Simulation summary

GGA-PBEsol gives MgCu2SiSe4 (Pmn21) (+1% uniaxial strain along [010]) a calculated E_g (direct) of 0.852 eV.
r2SCAN+rVV10+SOC predicts that ZrTeClI (No. 160) has an E_form of -1.10 eV/atom.
CHGNet 0.3.0 (machine-learned potential) gives Ni3In (No. 194) (+4.5% (0001) biaxial strain) a volume per atom of 13.5 Å^3/atom.
r²SCAN gives Ba3Cu4Sb4 (No. 12) (under 2 GPa pressure) a calculated E_g of 0.00 eV.
r²SCAN gives Au2NiIn (No. 139) an E_form of -0.05 eV/atom.
mBEEF predicts that CoAsO4 (No. 30) (remark: doubtful: it includes the strain energy of another functional's geometry) has an E_form of -1.36 eV/atom.
HSE gives Mg4IrAuIn2 (No. 187) a DOS within ~0.2 eV of E_F of 0.299 states/eV per atom.
r²SCAN gives LiAl2NbO6 (No. 146) a harmonic mean of the directional hole effective masses of 2.314 m_0.
GGA-PBEsol gives CoNi2Si4 (No. 166) a volume per atom of 12.6 Å^3/atom.
rVV10 predicts that C4H8N10O8 (No. 2) (under 1 GPa pressure) has a volume per atom of 9.2 Å^3/atom. Experiment gives C4H8N10O8 (P-1) at ambient pressure a volume of 9.79 Å³/atom (296 K, diffraction).
evGW@r2SCAN predicts that Cs2PbTe2 (No. 72) (-2.4% (001) biaxial strain) has a calculated E_g of 2.81 eV.
GGA-PBEsol predicts that Cs6OSe2 (P-3m1) has a volume per atom of 37.0 Å^3/atom.
HISS predicts that VCo3 (No. 194) (-3% (0001) biaxial strain) has a calculated E_g of 0.00 eV.
r²SCAN gives Rh2HgGa (No. 131) (remark: doubtful) an E_form of -0.27 eV/atom.
HSE predicts that VPt3 (No. 194) (ferromagnetic (0001) planes stacked antiferromagnetically) has a volume per atom of 14.7 Å^3/atom. As measured, VPt3 (Pm-3m) has a volume of 14.59 Å³/atom (diffraction).
PBEsol+DMFT predicts that TiNi6As (P4/mmm) has a maximum long-time d-shell magnetic moment in the paramagnetic phase of 0.073 μ_B, a maximum equal-time d-shell moment of 1.595 μ_B and a mass enhancement m*/m of 1.393.
HSE predicts that CdSnP2 chalcopyrite (+1% (100) biaxial strain) has an electron effective mass m* of 0.08 m_0. Experiment gives unstrained CdSnP2 (I-42d) an electron mass of 0.035 m_e (density-of-states).
GGA-PBEsol gives NiRu (No. 221) (in the unit cell of NiCu) a magnetic moment per atom of 0.00 μ_B/atom.
GGA-PBEsol gives MoNi7 (No. 187) (+1% (0001) biaxial strain) a DOS within ~0.2 eV of E_F of 1.177 states/eV per atom, an energy relative to the unstrained structure of 2.865 meV atom⁻¹ and an average in-plane stress (σ_xx + σ_yy)/2 (tensile > 0) of 4.293 GPa.
r2SCAN+D3(BJ) gives C4Cl3CoO4Ge (No. 146) a G_Hill of 3.93 GPa, an isotropic Young's modulus in the Voigt–Reuss–Hill (VRH) scheme of 10.30 GPa, an elastic tensor component C11 of 15.54 GPa, an elastic tensor component C12 of 8.50 GPa and an elastic tensor component C13 of 2.31 GPa.
GGA-PBEsol gives A-type Y2O3 an electron effective mass m* of 0.78 m_0.
r2SCAN+D3(BJ) gives C4N5S3 (No. 2) (under 4.5 GPa pressure) a DOS within ~0.4 eV of E_F of 0.144 states/eV per atom.
MACE-MPA-0 (machine-learned potential) predicts that SnGe3S4 (No. 47) has a volume per atom of 21.5 Å^3/atom.
M08-SO predicts that Ba2HgAs2 (No. 36) ((001) biaxial strain, ε_∥ = -2.4%, ε_⊥ = 0) has a calculated E_g (direct) of 1.917 eV.
DFT-LDA predicts that SnHg2F6 (P-62m) has a DOS within ~0.2 eV of E_F of 0.119 states/eV per atom.
optB88-vdW gives Ti4PdCu (No. 123) (remark: doubtful: it includes the strain energy of another functional's geometry) an E_form of -0.29 eV/atom.
DFT-LDA gives Y2Sn3Si2 (No. 12) a DOS within ~0.2 eV of E_F of 0.478 states/eV per atom.
GGA-PBEsol gives SrSnF6 (R-3) an a of 6.178 Å, a unit-cell parameter c of 15.16 Å, a theoretical density of 3.185 g/cm^3 and a mean nearest-neighbour distance of 2.034 Å.
AM05 gives Ba2Au6Tl5Pb (Pm) (remark: doubtful: it includes the strain energy of another functional's geometry) an E_form of -0.27 eV/atom.
GGA-PBEsol predicts that Si4CSn3 (No. 160) has a DOS within ~0.2 eV of E_F of 0.214 states/eV per atom.
WC gives L12 CrPd3 (+1.6% (001) biaxial strain) a DOS within ~0.4 eV of E_F of 1.200 states/eV per atom and a highest spin magnetic moment among all atomic sites of 3.099 μ_B.
r²SCAN gives FeCdSi5 (No. 40) a volume per atom of 15.6 Å^3/atom.